First-principles data

The (100) facet of terbium nickel antimonide TbNiSb2 in P4/nmm (4.3 Å slab) was studied in PBEsol+SOC, where its surface energy equals 0.96 J m-2.
Within DFT-r2SCAN, the (11-20) surface of MgHg3S3Se in R3m (10.4 Å film) is found to have an electron affinity of 4.67 eV.
Within DFT-PBEsol, the Li_i (q = 0) defect in Cd3Hg2S4Te in Imm2 (vs. pure elements, 30 atoms/cell) is found to have an E_f of -0.69 eV.
Within DFT-PBEsol, the Zr-In-Sn compound ZrInSn in Cmcm is found to have a bulk modulus of 94 GPa.
Na substituting for Hf in HfGeO4 in C2/c (1 in 4) was studied in mBEEF, where its total spin moment ms of the cell equals 3 μB and its maximum spin magnetic moment on a single atom equals 0.603 μB.
A film, in (100) orientation, of Au-Ag compound Au8Ag3 (slab thickness ca. 13 Å, Miller indices {510} referred to the underlying cubic lattice) was studied in WC, where its DOS within ~0.2 eV of EF equals 0.262 states/eV per atom.
Within SG4, SnTeS4 in C2/m is found to have a CBM effective mass of 0.51 m_e.
The Bi_Te defect in Cu2CdSiS2Te2 in C2 (substituted fraction x = 1/8) was studied in DFT-r2SCAN, where its substitution energy E_sub equals 1.53 eV.
Within DFT-HSE06, the Hf_Ta defect in Ta-Au compound TaAu5 in Amm2 (substituted fraction x = 1/6) is found to have a DOS within ~0.4 eV of EF of 0.393 states/eV per atom.
InGaB2As4(010) surface in P1 (7.4 Å slab) was studied in DFT-r2SCAN, where its ionization potential (IP) equals 5.20 eV.
the Rh-Pt-Sn compound RhPt2Sn4 in C2/m was studied in r2SCAN+rVV10, where its DOS within ~0.4 eV of EF equals 0.341 states/eV per atom.
Cd substituting for Ga in Ru3FeGa2 in P4/mmm (1 in 8) was studied in PET-OMat-S (machine-learned potential), where its substitution energy E_sub equals 1.88 eV.
TlSbF6(100) surface in C2/m (11.4 Å slab) was studied in DFT-PBEsol, where its computed minimum direct band gap equals 4.219 eV.
Ag2CdGeTe4 in Fmm2 was studied in DFT-HSE06, where its computed band gap Eg equals 0.52 eV.
Within DFT-PBEsol, the Cr-Pt-Au compound Cr3Pt3Au2 in Cmmm (remark: not the ground state) is found to have a computed band gap Eg of 0.00 eV.
Within DFT-HSE06, Ni2SiO4 in Fd-3m is found to have a computed largest Eg near the Fermi energy of 4.654 eV, a computed gap between the highest occupied and lowest unoccupied levels of 4.654 eV and a maximum spin magnetic moment on a single atom of 1.742 μB. Experimentally, Ni2SiO4 (Pnma) has an ordered moment of 2.03 μB (for Ni, 2 K, neutron powder diffraction).